Computed values

formula & symmetry & case & method & remark & result & experiment \\
\hline
monoclinic ordered Sc$_{0.25}$Al$_{0.75}$N & Pm, #6 & +3% biaxial strain in the (100) plane & HSE & - & calculated minimum direct energy gap 4.369 eV & - \\
Cs2SrCaI2Br4 & I4/mmm & - & M06-SX & - & calculated minimum direct energy gap 5.203 eV; harmonic mean of the directional hole effective masses 1.227 m₀ & - \\
tetragonal BSi$_{2}$P & I$\bar{4}$2d, #122 & +1.2% uniaxial strain along [100] & GGA-PBEsol & - & calculated minimum direct energy gap 0.166 eV & - \\
half-Heusler ZrNiGe & F-43m & -1.5% biaxial strain in the (001) plane & DD-RSH-CAM & - & calculated minimum direct energy gap 0.871 eV & - \\
tetragonal Al$_{2}$GaN$_{3}$ & I$\bar{4}$m2, #119 & -2% biaxial strain in the (001) plane & GGA-PBEsol & - & calculated minimum direct energy gap 3.238 eV & Al2GaN3 (alloy, P63mc): band gap 4.87 eV (film, optical transmittance and reflectance) \\
tetragonal ZrIn$_{2}$ZnN$_{4}$ & I$\bar{4}$, #82 & - & PBEsol+U & - & calculated minimum direct energy gap 1.796 eV & - \\
α-mercuric sulfide & - & +1.5% uniaxial strain along [0001] & SCAN+rVV10 & - & calculated minimum direct energy gap 1.817 eV & unstrained HgS (P3221): band gap 2.0 eV \\
zinc-blende boron phosphide & - & -2.4% uniaxial strain along [001] & r²SCAN+rVV10 & - & calculated minimum direct energy gap 3.360 eV & BP (F-43m): smallest direct gap 4.25 eV (film, photo- and electroreflectance) \\
rhombohedral Pb$_{3}$MgSe$_{3}$Te & R3m, #160 & - & GGA-PBEsol & - & calculated minimum direct energy gap 1.302 eV & - \\
Dion–Jacobson phase Nb$_{3}$Sr$_{2}$CsO$_{10}$ & - & - & AM05 & - & calculated minimum direct energy gap 1.889 eV & - \\
cubic ordered Mg$_{0.25}$Hg$_{0.75}$Se & P$\bar{4}$3m, #215 & on the lattice of MgHg3S4 & LDA & doubtful: the gap is so narrow that the bands may be crossed or inverted & calculated minimum direct energy gap 0.059 eV & - \\
cubic cadmium sulphide & F$\bar{4}$3m, #216 & +1.5% shear strain between [110] and [001] & GGA-PBEsol & - & calculated minimum direct energy gap 0.942 eV & unstrained CdS (zincblende, F-43m): band gap 2.53 eV \\
chalcopyrite CuAlSe2 & I-42d & -2% biaxial strain in the (100) plane & optB86b-vdW & - & calculated minimum direct energy gap 1.091 eV & unstrained CuAlSe2 (I-42d): band gap 2.6 eV \\
rock-salt lead(II) selenide & - & -2.4% uniaxial strain along [111] & B3LYP & - & calculated minimum direct energy gap 1.413 eV; strain energy 2.967 meV per atom; uniaxial stress (tension positive) -1.182 GPa & unstrained PbSe (rocksalt, Fm-3m): smallest direct gap 0.29 eV (300 K) \\
triclinic ordered Al$_{0.75}$Ga$_{0.25}$O & P1, #1 & - & r²SCAN+D3(BJ) & - & calculated minimum direct energy gap 3.100 eV & - \\
monoclinic Sc$_{4}$Se$_{3}$STe$_{2}$ & C2, #5 & - & optB88-vdW & - & calculated minimum direct energy gap 1.080 eV & - \\
monoclinic WYN$_{3}$ & P2$_{1}$/m, #11 & - & B3PW91 & - & calculated minimum direct energy gap 2.712 eV & - \\
rhombohedral ScK$_{2}$RbCl$_{6}$ & R$\bar{3}$, #148 & - & HSE & - & calculated minimum direct energy gap 5.915 eV & - \\
trigonal ZrSiC$_{2}$ & P3m1, #156 & - & DD-RSH-CAM & - & calculated minimum direct energy gap 1.389 eV & - \\
ZrMo2O8 & C2/c & -2% uniaxial strain along [100] & HSE & - & calculated minimum direct energy gap 4.455 eV & - \\
monoclinic HfK$_{2}$F$_{4}$BrCl & Cm, #8 & - & EV93 & - & calculated minimum direct energy gap 5.637 eV & - \\
orthorhombic copper thiophosphate & Pmn2$_{1}$, #31 & -1.5% biaxial strain in the (010) plane & B3PW91 & - & calculated minimum direct energy gap 2.771 eV & - \\
monoclinic Cu$_{2}$Y$_{2}$Zn$_{2}$As$_{3}$P & Cm, #8 & +1% biaxial strain in the (001) plane & r²SCANh+SOC & - & calculated minimum direct energy gap 0.650 eV; strain energy 1.624 meV per atom; average of the two in-plane principal stresses (tension taken as positive) 1.368 GPa & - \\
tetragonal Zn$_{3}$BeTe$_{4}$ & I$\bar{4}$2m, #121 & +2% biaxial strain in the (001) plane & DSH & - & calculated minimum direct energy gap 2.907 eV & - \\
rhombohedral Zn$_{2}$HgCdTe$_{4}$ & R3m, #160 & - & HSE & - & calculated minimum direct energy gap 1.056 eV & - \\
monoclinic Zn$_{5}$BeSSe$_{5}$ & Pm, #6 & at 0.5 GPa & HSE & - & calculated minimum direct energy gap 2.789 eV & - \\
rhombohedral BTe & R$\bar{3}$m, #166 & - & SG4 & - & calculated minimum direct energy gap 2.281 eV & - \\
GeSiO4 & Pmmm & - & HSE & - & calculated minimum direct energy gap 5.220 eV & - \\
GaAl2P3 & P3m1 & +1% uniaxial strain along [0001] & HSE06@PBE & - & calculated minimum direct energy gap 2.989 eV & - \\
ZnSc2GeN4 & Pm & - & optB86b-vdW & - & calculated minimum direct energy gap 1.044 eV & - \\
orthorhombic AlBN$_{2}$ & Pmn2$_{1}$, #31 & - & DD-RSH-CAM & - & calculated minimum direct energy gap 6.832 eV & - \\
BaCuAgGeS3Se & P1 & on the lattice of SrCuAgGeS3Se & DD-r²SCANH & - & calculated minimum direct energy gap 1.744 eV & - \\